First-principles data

* MgHfTiO5 (C2/m): HSEsol computed direct band gap 4.514 eV
* In₂CTe (R3m, rhombohedral): PBE+D3(BJ) (remark: doubtful: it includes the strain energy of another functional's geometry) formation energy per atom 0.51 eV/atom
* vacancy-ordered double perovskite Cs₂TiCl₆, (111) facet, 17.6 Å thick film: revTPSS electron affinity χ 4.22 eV
* Ni3Sn (P63/mmc), Al substituting for Sn, 1 in 6: PBEsol lattice constant a 5.196 angstrom, c-axis length 4.168 angstrom, mean dopant-site bond length (CN = 12) 2.555 angstrom, change in cell volume per atom -1.933 %
* HfN (P6₃/mmc, hexagonal), (10-10) facet, 5.4 Å thick film: PBEsol DOS within ~0.2 eV of E_F 0.343 states/eV per atom
* baddeleyite-type HfO₂, (010) facet, 7.8 Å thick film: revPBE electron affinity χ 1.17 eV [experimental value: HfO2 (phase not stated): electron affinity 2.5 eV]
* PdNiGeSi (Pmn2₁, orthorhombic), (100) facet, 3.5 Å thick film: rSCAN (remark: doubtful: it includes the strain energy of another functional's geometry) surface energy per unit area 1.25 J/m2
* Al (Fm-3m), (001) surface, 10.1 Å film: LDA (remark: doubtful: it includes the strain energy of another functional's geometry) surface energy per unit area 1.15 J/m2 [experimental value: Al (fcc, Fm-3m): mean surface energy 1.14 J/m²]
* TiIrSi₂ (P2₁/m, monoclinic): PBE DOS within ~0.2 eV of E_F 0.540 states/eV per atom
* InAl2P2As (P3m1), O substituting for P (next to 1 Al and 3 In), 1 in 8: PBE0 computed widest band gap in the vicinity of the Fermi level 0.455 eV, computed occupied-unoccupied gap 0.000 eV
* InAlO₃ (C2/m, monoclinic): PBE computed VBM–CBM gap 2.36 eV
* Hg₂Zn₂Se₂TeS (R3m, rhombohedral): SevenNet-l3i5 (machine-learned potential) (remark: doubtful: the cell and its end members may not have kept one structure) E_mix (ref. HgZnSeTe and HgZnSeS, both R3m) 14.34 meV/atom
* CoTe (P63/mmc), (10-10) surface, 10.0 Å film: PBEsol average nearest-neighbour interatomic distance 2.511 angstrom, height difference between the highest and lowest nuclei in the film 8.739 angstrom, closest atom–atom distance 2.472 angstrom
* FeNiB₂ (Pmn2₁, orthorhombic), (100) facet, 6.1 Å thick film: PBEsol (remark: doubtful) electron work function 5.17 eV
* PtCd₂Zn (P4/mmm, tetragonal): PBE DOS within ~0.4 eV of E_F 0.346 states/eV per atom
* GaN, (10-10) film, about 8 Å thick: PBE0@PBE computed direct band gap 3.557 eV
* SnSi₂Ge₃ (P3m1, trigonal): PBEsol lattice constant a 4.054 angstrom, c-axis length 9.983 angstrom, crystal density 4.591 g/cm3, average nearest-neighbour interatomic distance 2.452 angstrom, minimum interatomic distance excluding H atoms 2.391 angstrom
* ordered Sn₀.₂₅Si₀.₇₅ (P1, triclinic): MACE-MPA-0 (machine-learned potential) (remark: doubtful) formation energy per atom 0.23 eV/atom
* PrNi2B2C (I4/mmm): PBEsol volume per atom 10.8 A^3/atom
* fcc Au, (111) facet, 16.8 Å thick film: LDA (VWN) computed VBM–CBM gap 0.00 eV [experimental value: bulk Au (Fm-3m): band gap 0 eV (a metal, no gap)]
* VMoO₂ (P-3m1, trigonal): PBE (remark: doubtful) lattice constant a 2.736 angstrom, c-axis length 5.968 angstrom
* Mg₄Zn₃O₇ (C2/m, monoclinic): r2SCAN lattice constant a 9.480 angstrom, cell length b 4.226 angstrom, c-axis length 6.687 angstrom
* ScGa2Al3N6 (Cm): LDA volume per atom 11.1 A^3/atom
* ordered PbSe₀.₅Te₀.₅ (R-3m, rhombohedral), (11-20) facet, 6.6 Å thick film: LDA computed VBM–CBM gap 0.00 eV [experimental value: bulk PbSe0.5Te0.5 (alloy, Fm-3m): band gap 0.3 eV (300 K, optical gap)]